[LDA] TiSi2 (space group Fm-3m): volume = 16.6 Å³/atom; vs expt.: TiSi2 (Fddd): volume 14.14 Å³/atom (diffraction)
[r²SCAN] ordered SnS0.5Te0.5 (space group P4/mmm): volume = 28.8 Å³/atom
[PET-OMAD-S (machine-learned potential)] BaS (space group P63/mmc), started as NiAs type: volume = 32.0 Å³/atom; vs expt.: BaS (Fm-3m): volume 32.58 Å³/atom (diffraction)
[MACE-MPA-0 (machine-learned potential)] ordered Cd0.5Hg0.5S (space group P-4m2): volume = 26.7 Å³/atom
[rigid-ion Morse (force field)] ordered Ge0.5Si0.5O2 (space group P63), 100% unlike-species pairs, P3 ordering (remark: doubtful): volume = 18.9 Å³/atom
[CHGNet 0.3.0 (machine-learned potential)] PtNi (space group R-3m): volume = 13.5 Å³/atom
[PBE+D3(BJ)] TiSnS3Se (space group P3m1): volume = 20.7 Å³/atom
[GGA-PBEsol] ZrZnSi (space group P-62m): volume = 16.1 Å³/atom